Simulation summary

Crystal & Symmetry & Case & Method & Result & measured \\
\hline
Ga$_3$Al$_3$As$_5$Sb & P3m1, No. 156 & - & GFN1-xTB (tight binding) & shear modulus (Hill average) 23.30 GPa; Young's modulus (Hill average) 61.97 GPa; elastic constant C11 95.03 GPa; elastic constant C12 50.56 GPa; elastic constant C13 36.40 GPa; elastic constant C33 109.1 GPa & - \\
La3ScO6 & R3 & - & GGA-PBE & calculated band gap 3.7 eV & - \\
ScInGa$_2$O$_6$ & P-3m1, No. 164 & -3% biaxial strain in the (10-10) plane, other dimensions held & GGA-PBEsol & mean distance to the nearest neighbour 1.936 Å; shortest distance from In to its first shell of neighbours 2.141 Å; longest distance from In to its first shell of neighbours 2.158 Å & - \\
WVS4 & P-6m2 & - & HSE06 hybrid DFT & largest spin moment on one atom 1.138 μB & - \\
KSr$_2$AsCl$_2$ & P-6m2, No. 187 & - & GGA-PBEsol & volume 31 Å³/atom & - \\
Mg$_2$SnGeO$_6$ & R3, No. 146 & - & GGA-PBEsol & elastic constant C33 246.4 GPa; elastic constant C44 75.43 GPa; Poisson's ratio (Hill average) 0.270; longitudinal speed of sound in a polycrystal 7.208 km/s; transverse speed of sound in a polycrystal 4.045 km/s; elastic Debye temperature 611.3 K & - \\
Ti$_2$TaNbB$_8$ & Pmmm, No. 47 & +1.5% biaxial strain in the (100) plane & GGA-PBEsol & volume 9 Å³/atom & - \\
rock-salt thorium mononitride & Fm-3m, No. 225 & - & MS2 & density of states within about 0.2 eV of the Fermi level 0.459 states/eV per atom; mean Fermi velocity 7.489 10⁵ m/s & - \\
B2 CuZn & - & - & RPBE & volume 14 Å³/atom & volume = 12.77 Å³/atom (diffraction) \\
GeSi4C5 & P3m1 & - & GFN1-xTB (tight binding) & volume 11 Å³/atom & - \\
ordered In$_{0.75}$Al$_{0.25}$As & R3m, No. 160 & - & MACE-MPA-0 (machine-learned potential) & volume 28 Å³/atom & - \\
RhCo & R-3m, No. 166 & - & GGA-PBEsol & density of states within about 0.2 eV of the Fermi level 1.530 states/eV per atom; mean Fermi velocity 3.595 10⁵ m/s; spin polarisation near the Fermi level -16.38 %; largest spin moment on one atom 1.718 μB & - \\